compound, space group, system, method, atomic volume [Å³ per atom], experiment
S, P3_121, -, PET-MAD-S 1.6+D3(BJ) (machine-learned potential), 24.9, "S (Fddd): volume 25.76 Å³/atom (298 K, diffraction)"
HfTaGe2Si2, C2, -, DFT-PBE, 16.2, -
WMo3, R-3m, -1.2% uniaxial strain along [1-100], DFT-PBE, 15.8, -
MnMoN2, P-6m2, -, SevenNet-l3i5 (machine-learned potential), 9.5, -
CoNi2Cu, C2/m, +2% biaxial strain in the (001) plane, EAM (force field), 11.4, -
Ir2AgCuAl12, P3m1, at 10 GPa, DFT-PBEsol, 14.6, -
Ag3AuCu2Sn2, Amm2, -1.5% biaxial strain in the (001) plane, PET-OMat-S (machine-learned potential), 17.8, -
Hf2Ti2VN5, I4/mmm, -1% biaxial strain in the (001) plane, MACE-MPA-0 (machine-learned potential), 10.3, -